SCAN predicts that tetragonal Hg4SSeTe2 in I-42m (uniaxial strain ∥ [110]: -1.2%) has a calculated bandgap energy of 0.00 eV.
rev-vdW-DF2 gives monoclinic WSTe in C2/m a calculated bandgap energy of 0.00 eV.
mBEEF predicts that trigonal Ga3InPSb3 in P3m1 (uniaxial strain ∥ [1-100]: -3%) has a calculated bandgap energy of 0.00 eV.
LDA (VWN) predicts that ceria (CeO2) in Fm-3m ((111) in-plane biaxial strain of +1.5%) has a calculated bandgap energy of 1.88 eV. Experiment gives unstrained CeO2 (Fm-3m) a band gap of 3.19 eV.
GLLB-SC predicts that orthorhombic Al2GaN3 in Imm2 has a calculated bandgap energy of 5.15 eV. In the lab, Al2GaN3 (alloy, P63mc) shows a band gap of 4.87 eV (film, optical transmittance and reflectance).
rVV10 predicts that trigonal PtHf2S2Se4 in P3m1 has a calculated bandgap energy of 0.25 eV.
rVV10 gives monoclinic C2CuN2S2 in P2_1/c a calculated bandgap energy of 0.18 eV. In the lab, C2CuN2S2 (triclinic chain structure, P-1) shows a band gap of 1.3 eV (powder, diffuse reflectance).
HSE06 gives rhombohedral SnCaSe2 in R-3m a calculated bandgap energy of 1.44 eV.